First-principles data

## rhombohedral GeMo2SnTe6 [No. 146], under biaxial strain of -1% in the (0001) plane
rev-vdW-DF2 results
relative change in the (0001) interplanar spacing: 1.537 %

## monoclinic Cu2MgO4Ti [No. 12]
PBE results
V/N: 12 A^3/atom

## m-hafnia
r2SCAN results
E_form: -3.9 eV/atom
experimental value: formation enthalpy -1145 kJ/mol (298 K, Barin thermochemical tables)

## SrH2 [Fm-3m]
SCAN results
V/N: 17 A^3/atom
experimental value: SrH2 (Pnma): volume 14.93 Å³/atom (293 K, diffraction)

## trigonal PtSe4Zr [No. 164], -3% strain along [11-20], no Poisson relaxation
LDA results
DOS near EF (about ±0.2 eV): 0.181 states/eV per atom

## FeRu [P4/mmm]
PBE results
remark: doubtful; without LO-TO splitting
maximum zone-center phonon frequency (no LO-TO splitting): 155 cm⁻¹

## Ge2S3Se5Sn2, 2D sheet, +2.4% in-plane biaxial strain
PBEsol results
electron effective mass m*: 0.38 m₀

## GeS2Sn, 2D sheet, uniaxially strained in-plane by +1.5%, normal to a shortest lattice vector, remaining dimensions unchanged
rev-vdW-DF2 results
electron affinity (EA): 4.0 eV

## MoTe2, sheet, +1.2% biaxial strain in its plane
PBEsol results
remark: without LO-TO splitting
maximum zone-center phonon frequency (no LO-TO splitting): 294 cm⁻¹

## Fe5Co2PdNi2 [P4/mmm], -1.5% uniaxial strain along [001]
PBE results
DOS near EF (about ±0.2 eV): 1.103 states/eV per atom
spin polarization near EF: -74.57 %
largest local spin magnetic moment μ_spin: 2.873 Bohr magnetons
stress along the uniaxial loading direction (positive for tension): -2.246 GPa

## ScGaO3 [C2/m]
SevenNet-0 (machine-learned potential) results
incompressibility: 138 GPa

## AlSc2InN4 [I4/mmm]
MACE-MPA-0 (machine-learned potential) results
elastic constant C44: 145.0 GPa

## monoclinic AgCLiSe3 [No. 9], at 1.5 gigapascals
PBEsol results
V/N: 20 A^3/atom

## fluorite cerium dioxide
revPBE results
remark: without LO-TO splitting
maximum zone-center phonon frequency (no LO-TO splitting): 410 cm⁻¹
experimental value: highest zone-centre phonon 465 cm⁻¹ (fluorite)

## monoclinic LuO8ScTa2 [No. 3], under biaxial strain of -2.25% in the (001) plane
PBEsol results
total energy per atom referenced to zero strain: 11.64 meV/atom
direction-averaged in-plane stress σip (positive for tension): -6.806 GPa

## NbSiC2 [P3m1]
optB86b-vdW results
DOS near EF (about ±0.4 eV): 0.225 states/eV per atom